Simulation summary

1. platinum indium silicide (Pt5InSi) (P4/mmm), (001) slab: r2SCAN meta-GGA surface energy γ 1.7 J/m2
2. magnesium tin ruthenium oxide (Mg16Sn15RuO48) (R3): r²SCANh formation enthalpy -2.3 eV/atom
3. sodium tin oxide (Na2SnO2) (P-1): HSE06 hybrid DFT theoretical band gap 2.1 eV
4. gallium rhodium fluoride (GaRhF6) (R-3), temperature: 300: Boltzmann equation in PET-OMAD, on a structure that the potential relaxed and DFT didn't off-diagonal share of the lattice thermal conductivity at 300 K in an MLIP-based BTE calculation 3.00 %, fractional four-phonon scattering rate Γ_4/Γ_tot of heat-carrying phonons at 300 K from the Boltzmann transport equation (BTE) using an ML interatomic potential 8.0 %, thermal-conductivity-weighted median phonon mean free path at 300 K from the BTE with a machine-learning interatomic potential 40.6 nm, MLIP lattice thermal conductivity in the a direction at 300 K from the phonon BTE 12.24 W/m-K, lattice thermal conductivity along the b axis at 300 K from the Boltzmann transport equation with a machine-learning potential 12.24 W/m-K, MLIP-based BTE lattice thermal conductivity along c at 300 K 17.31 W/m-K
5. intermetallic TaNb6In (Pm-3), (221) slab: r2SCAN meta-GGA surface energy γ 2.5 J/m2
6. intermetallic Dy2Ir2Zn (Immm): r2SCAN meta-GGA modulus of rigidity 44 GPa, elastic modulus 119 GPa
7. silver indium sulfide (AgInS2) (Pna21): HSE06 hybrid DFT theoretical lowest direct bandgap 1.61 eV, theoretical band gap with SOC 1.61 eV; vs measured: band gap 2.01 eV (10 K, photoluminescence)
8. Zr6ON5 (P63/mcm): r2SCAN meta-GGA crystal density 7.14 g/cm3, decomposition energy (negative if stable) 210 meV/atom, cohesive energy 6.98 eV/atom, D(E_F) 0.38 per eV per atom
9. pyrochlore Gd2Zr2O7: HSE06 hybrid DFT theoretical lowest direct bandgap 4.71 eV, theoretical band gap with SOC 4.59 eV
10. Ag12Al11AsSe12S12 (P1): r²SCANh volume 23 Å³/atom
11. intermetallic Rh13Pt3 (Amm2), (111) slab: r2SCAN meta-GGA O adsorption energy (r2SCAN) 0.10 eV, ΔE_ads(CO) at the r²SCAN level -2.25 eV, E_ads(O) − E_ads(CO) (r²SCAN) 2.345 eV
12. BaPbOTe (Pnma): r²SCAN+rVV10 formation enthalpy -1.8 eV/atom
13. A15 Nb3Sb: r2SCAN meta-GGA crystal density 9.03 g/cm3, decomposition energy (negative if stable) -140 meV/atom, cohesive energy 5.82 eV/atom, D(E_F) 0.33 per eV per atom; vs measured: density 9.126 g/cm³ (β-W)
14. half-Heusler ThNiSn, neutral nickel-site vacancy (V(Ni)): r2SCAN meta-GGA change in total supercell magnetisation on introducing a vacancy 0.00 μ_B
15. Ag(SeO3)Cl (P-1): r²SCAN+rVV10 (remark: no self-trapped carrier was found) STH binding energy 0.00 eV
16. intermetallic Sc3Rh4Cu (R-3m): r²SCAN, from the Fermi surface average plasma frequency 4.06 eV
17. calcium-ferrite-type NaFeSnO4: r²SCAN+U incompressibility 133 GPa
18. ScSe2S (Cmcm): optB86b-vdW crystal density 4.86 g/cm3, decomposition energy (negative if stable) 56 meV/atom, D(E_F) 0.15 per eV per atom
19. intermetallic Sc2NbNi9 (P63/mmc): r2SCAN meta-GGA incompressibility 182 GPa
20. scandium silicide (Sc3Si) (P42/n), (120) slab: RPBE DFT-RPBE adsorption energy E_ads of N -2.93 eV
21. C15 LaMg2 (Fd-3m), (100) surface: r2SCAN meta-GGA surface energy γ 0.9 J/m2
22. cesium lead iodide (CsPb2I5) (I4/mcm): HSE06 hybrid DFT theoretical lowest direct bandgap 2.73 eV
23. potassium lead indium oxide (K2PbIn2O6) (C2/m): r2SCAN meta-GGA magnetization M 0.0 Bohr magnetons per atom
24. magnesium cobalt chromium fluoride (Mg3CoCr8F48) (P-1): r²SCAN+U+rVV10 (remark: the magnetic order is undecided) magnetization M 0.1 Bohr magnetons per atom
25. titanium gallium oxide (Ti5Ga3O) (P63/mcm): r2SCAN meta-GGA (remark: the magnetic order is undecided) largest site-resolved magnetic moment 0.34 μ_B, saturation magnetization 0.00 T, absolute DOS spin polarization at E_F 0.00 %, energy gain of the FM state over the most stable alternative spin configuration -3 meV per magnetic atom
26. Ag2HfSe2S (Cmc21): HSE06 hybrid DFT theoretical lowest direct bandgap 1.85 eV
27. thallium tungsten oxide (Tl2WO4) (P-3m1): r2SCAN meta-GGA magnetization M 0.0 Bohr magnetons per atom
28. Ho4Te3S4 (C2/m): r²SCAN+rVV10 elongation of the Wulff polyhedron 1.16, flatness of the Wulff construction 1.239, Wulff area ratio A_{hkl}/A_total for the dominant form 46 %, weighted surface energy of the Wulff shape 0.63 J/m2, formation energy E_f of 5 nm NPs -1.847 eV/atom, sphericity of the equilibrium crystal shape 0.87
29. lanthanum hafnium oxide (La2HfO5) (Pnma): HSE06 hybrid DFT magnetization M 0.0 Bohr magnetons per atom
30. Ni2ZrTe3 (P21/m): r²SCAN+rVV10 (remark: the magnetic order is undecided) magnetization M 0.1 Bohr magnetons per atom
31. Au2O(SeO3)2 (Pba2): the study of doping limits (r²SCAN+rVV10, against HSE06's band edges) n-type pinning energy below the CBM -0.41 eV
32. barium ruthenium niobium oxide (Ba8RuNb7O28) (P1): r2SCAN meta-GGA (remark: the magnetic order is undecided) largest site-resolved magnetic moment 0.45 μ_B, saturation magnetization 0.01 T, energy gain of the FM state over the most stable alternative spin configuration 0.0 meV per magnetic atom